[GGA-PBE] MgFeO3 (R-3, No. 148), (0001) plane strained biaxially by +2%: calculated band-gap energy = 0.00 eV
[PET-OMAD-S (machine-learned potential)] TaSiC2 (P63mc), -2.25% uniaxial strain along [1-100]: volume = 12.1 Å^3/atom
[MACE-MPA-0 (machine-learned potential)] Ag2S (Cmcm, No. 63), (001) plane strained biaxially by -0.5% (remark: doubtful: it relaxed to a cell whose proportions differ from the given one's by over 8%): volume = 22.9 Å^3/atom [expt.: unstrained Ag2S (P21/c): volume 17.97 Å³/atom (diffraction)]
[r²SCAN] FeSi (F-43m, No. 216): D(E) averaged from about 0.2 eV below to about 0.2 eV above EF = 0.902 states/eV per atom, average band velocity magnitude at EF = 5.072 10⁵ m/s, spin polarisation in the vicinity of the Fermi level = -41.86 %, maximum local spin moment = 2.536 μ_B
[LDA] Ge2SiN4 (Pm), +1% uniaxial strain along [010]: maximum distance from Si to its first-shell neighbors = 1.783 Å, mean lateral strain ε_lat = -0.208 %
[WC] Ti2Si (Fd-3m, No. 227): D(E) averaged from about 0.4 eV below to about 0.4 eV above EF = 0.874 states/eV per atom
[r²SCAN] Sr4Sc2Ni2O9 (Fmmm, No. 69): maximum local spin moment = 1.380 μ_B
[SevenNet-l3i5+D3(BJ) (machine-learned potential)] M-YTaO4 (C2/c): energy difference ΔE with respect to the P-4m2 phase = -223.7 meV atom⁻¹
[GGA-PBE] TaNbV2O10 (Pm, No. 6), uniaxially strained by +2% along [010]: me* = 2.58 m0
[LAK] PbSi7C8 (P3m1, No. 156): calculated min. direct gap = 1.128 eV
[GGA-PBE] Na2TeO3 (Pma2, No. 28), uniaxially strained by +0.75% along [100]: me* = 0.99 m0
[rSCAN] 4H-Si (P63/mmc), +1% biaxial strain in the (11-20) plane: hole eff. mass (directional harmonic avg.) = 0.263 m0 [expt.: unstrained Si (diamond, Fd-3m): hole mass 0.52 m_e (300 K)]
[GGA-PBEsol] chalcopyrite AgInSe2, under 6 GPa: change in cell volume = -8.455 %
[LDA] Al3PAsSb (P3m1, No. 156): formation energy = -0.35 eV per atom
[GGA-PBE] SrAl2TiO6 (P4/mmm, No. 123): volume = 10.1 Å^3/atom
[GGA-PBE] cubic perovskite CaHfO3 (Pm-3m, No. 221): volume = 13.8 Å^3/atom